r2SCAN+rVV10 run on GeZnO2 (space group Pmma, No. 51) (remark: doubtful: it includes the strain energy of another functional's geometry) finished: formation energy = -1.1 eV per atom
PBE run on CsK3Hg4Sb4 (space group P2/m), +3% uniaxial strain along [100] (remark: doubtful) finished: energy relative to the unstrained cell = 3.490 meV/atom
SevenNet-l3i5 (machine-learned potential) run on InAl2GaP3Sb (space group P1, No. 1) finished: volume = 24 Å³ per atom
optB88-vdW run on WCrO6 (space group Amm2) finished: mean electron effective mass = 0.63 electron masses
LDA run on Sn4C3Ge (space group P-43m) finished: lowest optical phonon at the zone centre (negative if imaginary) = 104.0 cm⁻¹
r2SCAN run on SnGeO2 (space group Cmc21, No. 36) (remark: doubtful: it includes the strain energy of another functional's geometry) finished: formation energy = -1.1 eV per atom
PBE+D3(BJ) run on AlCl3 (space group C2/m, No. 12), (001) in-plane biaxial strain of +2.4% finished: hole mass (harmonic mean over directions) = 1.692 m_e, energy relative to the unstrained cell = 7.305 meV/atom, mean in-plane stress, positive in tension = 2.085 GPa
PW91 run on ZrTiGeSi3 (space group C2, No. 5) finished: density of states within about 0.2 eV of the Fermi level = 0.363 states/eV per atom
PBEsol run on Al2AsSb (space group Cm, No. 8), (100) plane strained biaxially by +1.6%, remaining dimensions unchanged finished: mean distance to the nearest neighbour = 2.550 Å, shortest distance from Sb to its first shell of neighbours = 2.631 Å, longest distance from Sb to its first shell of neighbours = 2.698 Å
HSE06@PBE run on Cd6ZnSTe6 (space group Cm), -0.5% biaxial strain in the (100) plane finished: theoretical smallest direct gap = 1.406 eV
PBEsol run on Cd2SnGeO6 (space group R3, No. 146), in the Zn2SnGeO6 lattice finished: theoretical smallest direct gap = 1.597 eV
r2SCAN run on YTi2NbO8 (space group I-4, No. 82), in the YSi2NbO8 lattice finished: theoretical smallest direct gap = 3.105 eV
SevenNet-0 (machine-learned potential) run on CdZn3S4 (space group Amm2, No. 38) finished: formation energy = -0.7 eV per atom
PBE run on ZrSnSe4, 2D sheet, +1.6% in-plane biaxial strain finished: density of states within about 0.2 eV of the Fermi level = 0.198 states/eV per atom
SevenNet-l3i5 (machine-learned potential) run on cubic PbTiO3 (space group Pm-3m, No. 221), relaxed from Pmmm finished: volume = 13 Å³ per atom [measured: PbTiO3 (P4mm): volume = 12.66 Å³/atom (90 K, diffraction)]
SevenNet-l3i5 (machine-learned potential) run on CdSe2O5 (space group C2/c, No. 15) finished: formation energy = -0.9 eV per atom [measured: CdSe2O5 (phase not stated): formation enthalpy = -827.7 kJ/mol, or -1.072 eV/atom (298 K, approximate, derived from dissolution enthalpy, acid solution calorimetry)]
PET-OMAD-S (machine-learned potential) run on ZrSn3Se8 (space group R-3m) finished: volume = 26 Å³ per atom
PBEsol run on LaAl3C3 (space group P63/mmc, No. 194), at 9 gigapascals finished: lattice constant a = 3.407 Å, lattice constant c = 17.53 Å, density = 4.822 g/cm³, mean distance to the nearest neighbour = 2.093 Å, shortest distance from C to its first shell of neighbours = 1.965 Å, longest distance from C to its first shell of neighbours = 2.072 Å
MACE-MPA-0 (machine-learned potential) run on PdPtS2 (space group P-3m1, No. 164) finished: formation energy = -0.1 eV per atom
PBE run on Co2PdSi6 (space group I4/mmm, No. 139) finished: volume = 14 Å³ per atom
PBEsol run on fluorite-type SiO2 finished: energy relative to the I4/mmm structure = 1121 meV/atom
PBE run on SnSi4C5 (space group R3m, No. 160), under +2.25% shear between [1-100] and [0001] finished: mean electron effective mass = 0.39 electron masses
PBEsol run on NiCo2As2Cl2 (space group Cm, No. 8) finished: shortest distance from As to its first shell of neighbours = 2.166 Å, longest distance from As to its first shell of neighbours = 2.455 Å
rev-vdW-DF2 run on W4Se5Te3 (space group P3m1), on the lattice of Pt4Se5Te3 finished: mean distance to the nearest neighbour = 2.648 Å, mean distance from the W site to its 6 nearest neighbours = 2.658 Å
PET-OMAD-S (machine-learned potential) run on ScAl2B5N8 (space group Cm) finished: formation energy = -1.0 eV per atom
PBE run on AgCdC12 (space group P6/mmm, No. 191) finished: density of states within about 0.4 eV of the Fermi level = 0.083 states/eV per atom
MACE-MPA-0+D3(BJ) (machine-learned potential) run on GeSe2 (space group Ibam, No. 72) finished: volume = 29 Å³ per atom
WC run on GaAlP2 (space group P-4m2), +1.5% uniaxial strain along [100] finished: energy relative to the unstrained cell = 1.841 meV/atom, uniaxial stress, positive in tension = 1.920 GPa
PBE run on NiSnV2O8 (space group C2/m, No. 12) (remark: doubtful) finished: mean electron effective mass = 6.29 electron masses
LDA run on Ge2Si (space group I-4m2, No. 119), (001) in-plane biaxial strain of -1% finished: energy relative to the unstrained cell = 2.066 meV/atom, mean in-plane stress, positive in tension = -1.517 GPa
RPBE run on NaSbSeTe, 2D sheet, uniaxial ε = +2.4% along the shortest lattice translation finished: energy relative to the unstrained cell = 2.461 meV/atom, uniaxial stress, positive in tension = 1.357 N/m
PBEsol run on Cu2InGaO4 (space group P-3m1, No. 164), (10-10) in-plane biaxial strain of +1.6% (remark: doubtful: it includes the strain energy of another functional's geometry) finished: energy relative to the unstrained cell = 11.76 meV/atom